Computed values

| crystal | space group | experimental value | functional | result |
|---|---|---|---|---|
| kagome Fe3Sn2 | - | net moment 1.18 μB/atom (roughly, at 5 K) | revPBE | net spin moment 1.25 μB per atom |
| NH4Cl | P-43m | NH4Cl (solid, Pm-3m): bulk modulus 19.1 GPa (single crystal, 298 K, from single-crystal elastic constants, cubic) | RPBE | bulk modulus 16 GPa |
| half-Heusler HfPdSn | F-43m | - | r2SCANh | computed minimum direct energy gap 1.98 eV |
| Bi3FeMo2O12 | C2/c | - | revPBE | spin magnetic moment μS on the iron atom 3.61 Bohr magnetons |
| corundum-type Mg4Ta2O9 | - | - | revPBE+D3 | computed minimum direct energy gap 4.33 eV |
| stibnite (Sb2S3) | - | static permittivity 180 (along c) | r2SCAN+D4 | εs 66.3 |
| full-Heusler Fe2VSn | - | - | DFT (LDA) | ΔHf -0.04 eV per atom |
| CeCo3B2 (cerium cobalt boride) | P6/mmm | Debye temperature 278 K (calorimetric, specific heat) | r2SCAN+rVV10 | longitudinal sound velocity 6.66 km s⁻¹; transverse sound velocity vt 3.87 km s⁻¹; Debye temperature 576 K |